First-principles data

InZnAgTe3 in Cm was studied in r2SCAN+rVV10, where its b-axis hole effective mass equals 0.17 m0 and its c-axis hole effective mass equals 0.89 m0.

Within r2SCAN, UMgNa2S4 in P2/m is found to have a hole effective density of states (Nv) at room temperature of 3e+20 cm⁻³, an energy offset ΔE to the next same-spin valence band of 0.43 eV and a splitting between the highest spin-up and highest spin-down valence states of 1.80 eV.

Zr6MnI12 in R-3 was studied in r2SCAN+rVV10, where its Bader volume averaged over Mn sites equals 22.5 Å^3, its Bader volume averaged over Zr sites equals 16.0 Å^3 and its Bader volume averaged over I sites equals 43.5 Å^3.

Sn3Ir4La2Sb in P-4m2 was studied in r2SCAN, where its abs(CQ) for Sb equals 127 MHz and its highest Sb NQR frequency equals 38.2 MHz.

AuY2Ge in P21/m was studied in r2SCAN, where its average volume per atom equals 23.8 Å3/atom.

NpLiSe2 in R-3m was studied in r2SCAN, where its hole eff. mass (ab plane) equals 0.77 m0 and its c-axis hole effective mass equals 1.7 m0.

ZrPtCuIn in F-43m was studied in r2SCAN, where its calculated bandgap equals 0.00 eV.

Within r2SCAN+rVV10, C10H18O4Sn2 in P-1 is found to have a stiffness coefficient c45 of 6.8 GPa, a stiffness coefficient c46 of 2.1 GPa and a stiffness coefficient c56 of 4.6 GPa.

Within r2SCAN+rVV10, RhTeCl in C2/m is found to have a density of states effective mass of holes of 2.8 m0, a hole effective density of states (Nv) at room temperature of 1.2e+20 cm⁻³ and an energy offset between the first and second valence bands of 0.47 eV.

SnPb3Ca2Te6 in C2/m was studied in r2SCAN+rVV10, where its calculated smallest direct gap equals 1.04 eV and its calculated Eg (with SOC) equals 0.64 eV.

Co4Mn3Si in I4/mmm was studied in r2SCAN, where its closest Co–Si contact distance equals 2.42 angstrom and its closest Mn–Co contact distance equals 2.42 angstrom.

Within r2SCAN, Sc3HfCu4 in R-3m is found to have a plasma energy of 4.38 eV, an rms Fermi velocity ⟨v_F²⟩^(1/2) of 4.20 ×10⁵ m/s, a ρ·λ of 11.4 ×10⁻¹⁶ Ω m², a minimum plasma energy ħω_p of 4.29 eV, a maximum plasma frequency of 4.42 eV and a figure of merit ρλ along the optimal transport axis of 11.2 ×10⁻¹⁶ Ω m².

Within r2SCAN, EuKSiS4 in P21 is found to have a K/G of 1.68, a speed of longitudinal sound waves of 3.59 km/s, a transverse wave speed cT of 2.07 km/s, an average speed of sound of 2.30 km/s, a Debye temperature TD of 231 K and a glass limit of κ_lat of 0.49 W/(m·K).

Within r2SCAN shifted to the HSE06 gap, Zr3Sc4O12 in P-1 is found to have a principal index of refraction at λ = 589 nm with vibration direction 60° from c of 2.07, a RI at 589 nm (vibration direction 27° from b) of 2.10 and a principal index of refraction at λ = 589 nm with vibration direction 40° from c of 2.11.

TlRbS in Pnma was studied in r2SCAN, where its Eg (r2SCAN, no SOC) equals 1.98 eV.

Within r2SCAN+rVV10, YbH6P3O6 in C2/m is found to have an average volume per atom of 12.1 Å3/atom. Experiment gives it a volume of 12.82 Å³/atom (293 K, diffraction).